Calculated properties

Cd3Se2Te [P-3m1] | GGA-PBEsol | V/N 24 A^3/atom
NiCu [Pmma] | MEAM (force field) | energy relative to the P-6m2 ordering 4.127 meV/atom
cadmium manganese titanium oxide CdMnTi2O6 [R3] | MACE-MPA-0 (machine-learned potential) | V/N 12 A^3/atom
SnZnPAs [I212121], (001) plane strained biaxially by -3%, remaining dimensions unchanged | GGA-PBE | directionally averaged hole effective mass (harmonic mean) 0.078 m0 | total energy per atom referenced to zero strain 20.25 meV/atom | average in-plane stress (tensile positive) -4.594 GPa
PbHgSSe [Pmm2] | GGA-PBE (remark: doubtful) | electron band mass 0.25 m0
indium gallium sulfide InGaS3 [R-3], uniaxially strained by -1.5% along [0001] | r2SCAN+D3(BJ) | calculated E_g 1.2 eV [lab value: unstrained InGaS3 (P61): band gap 2.73 eV (imaging spectroscopic ellipsometry)]
tetragonal WSrO4 | PET-OMAD-S (machine-learned potential) | frequency of the lowest Γ-point optical mode (negative values denote imaginary frequencies) 64.87 1/cm
hafnium vanadium nitride HfV3N4 [Cmmm] | GGA-PBEsol (remark: doubtful: it includes the strain energy of another functional's geometry) | formation energy per atom -1.3 eV/atom
SiC [P3m1] | GGA-PBEsol | V/N 10 A^3/atom [lab value: SiC (51-layer polytype, R3m): volume 10.34 Å³/atom (diffraction)]
gallium aluminum oxide GaAlO3 [R3c], +0.8% biaxial strain parallel to (0001) | HSE06@PBE | calculated E_g 5.2 eV [lab value: GaAlO3 (alloy, R-3c): band gap 6.45 eV (film, XPS energy-loss onset)]
GaTi2SeS2 [C2], uniaxially strained by +2.4% along [010] | GGA-PBEsol | maximum first-shell bond length around gallium 2.692 angstrom | strain averaged over the two transverse directions -0.623 %
Pt-Ag compound PtAg [P-6m2], uniaxially strained by +2.25% along [0001] | GGA-PBEsol | density of electronic states g(E) within roughly 0.2 eV on either side of the Fermi level 0.389 states/eV per atom | mean magnitude of the group velocity on the Fermi surface 8.863 10⁵ m/s | total energy per atom referenced to zero strain 5.069 meV/atom | stress along the uniaxial loading direction (positive for tension) 5.088 GPa
ordered In0.625Ga0.375N [P-4] | GFN1-xTB (tight binding) | frequency of the lowest Γ-point optical mode (negative values denote imaginary frequencies) 71.90 1/cm
Li2Ni3GaO6 [C2] | r²SCAN | max. atomic spin moment m_s 1.620 μB
Co-Pd-Ni compound CoPd3Ni2 [Amm2] | MACE-MPA-0 (machine-learned potential) | Hill-averaged shear modulus G_H 58.10 GPa | Young's modulus (Voigt–Reuss–Hill average) 156.6 GPa | Hill-averaged Poisson ratio 0.348 | longitudinal wave speed c_L in a polycrystal 4.934 km/s | polycrystalline transverse sound velocity 2.385 km/s | Debye temperature from elastic constants 335.8 K
Nb-Ru-Ti compound NbRu2Ti [Fm-3m] | PET-MAD-S 1.6 (machine-learned potential) | frequency of the lowest Γ-point optical mode (negative values denote imaginary frequencies) 188.9 1/cm
WTi2V2C5 [R3m], +2.4% biaxial strain in the (0001) plane, other dimensions held | GGA-PBEsol | density of electronic states g(E) within roughly 0.2 eV on either side of the Fermi level 0.365 states/eV per atom
Co2Pd [Immm], +3% biaxial strain in the (001) plane | GGA-PBEsol | cell parameter a 2.667 angstrom | b-axis lattice constant 3.600 angstrom | unit cell dimension c 7.701 angstrom | crystallographic density D_x 10.07 g cm⁻³ | average nearest-neighbor distance 2.515 angstrom | shortest Pd nearest-neighbour distance 2.515 angstrom
B3 AlAs, -0.8% biaxial strain parallel to (110) | r²SCAN | V/N 23 A^3/atom [lab value: unstrained AlAs (F-43m): volume 22.67 Å³/atom (diffraction)]
MoSSe [P-6m2], shear strain of +4.5% between the [11-20] and [1-100] directions | PBE+D3(BJ) | electron band mass 0.64 m0
HfZrCN [Cm], +2% biaxial strain parallel to (010) | revPBE | V/N 13 A^3/atom
WC-type VN | WC | Hill-averaged shear modulus G_H 273.4 GPa | Young's modulus (Voigt–Reuss–Hill average) 654.5 GPa | elastic constant C11 659.4 GPa | elastic constant C12 207.2 GPa | elastic constant C13 146.0 GPa | elastic constant C33 943.7 GPa [lab value: VN (NaCl type, Fm-3m): shear modulus 142 GPa, Young's modulus 357 GPa]
zirconium molybdenum hydride ZrMoH [Amm2] | GGA-PBEsol | V/N 13 A^3/atom
chalcopyrite CuInSe2 [I-42d], +2.4% biaxial strain in the (100) plane, other dimensions held | GGA-PBEsol | average nearest-neighbor distance 2.494 angstrom | shortest Cu nearest-neighbour distance 2.441 angstrom | maximum first-shell bond length around copper 2.442 angstrom
B1 PbS, uniaxially strained by -0.75% along [001] | GGA-PBEsol | total energy per atom referenced to zero strain 0.683 meV/atom | stress along the uniaxial loading direction (positive for tension) -1.150 GPa
theta-Al2O3 | PBE+D3(BJ) | calculated E_g 4.5 eV [lab value: band gap 7.4 eV (θ)]
HgZnTe2 [R3m] | PET-OMat-S (machine-learned potential) | V/N 33 A^3/atom
tantalum manganese molybdenum phosphide TaMnMoP3 [R3] | r²SCAN | density of electronic states g(E) within roughly 0.2 eV on either side of the Fermi level 0.473 states/eV per atom | spin polarization near the Fermi level 51.36 % | max. atomic spin moment m_s 2.991 μB
lead tin oxide PbSnO3 [P4mm] | GW (G0W0 from PBE) | calculated E_g 2.6 eV [lab value: PbSnO3 (Fd-3m): band gap 2.8 eV (powder, UV-vis diffuse reflectance)]
cobalt boride Co4B3 [C2/c], uniaxially strained by +1% along [100] | GGA-PBEsol | magnetic moment per atom 0.1 μ_B/atom
Au2ZnSiS4 [I-42m] | r²SCAN | cell parameter a 5.288 angstrom | unit cell dimension c 11.70 angstrom | crystallographic density D_x 6.252 g cm⁻³ | average nearest-neighbor distance 2.265 angstrom | shortest Zn nearest-neighbour distance 2.360 angstrom | maximum first-shell bond length around zinc 2.360 angstrom
lead titanium tin oxide Pb2TiSnO6 [Pmm2], (100) plane strained biaxially by +2%, remaining dimensions unchanged | GGA-PBEsol | calculated E_g^dir 1.877 eV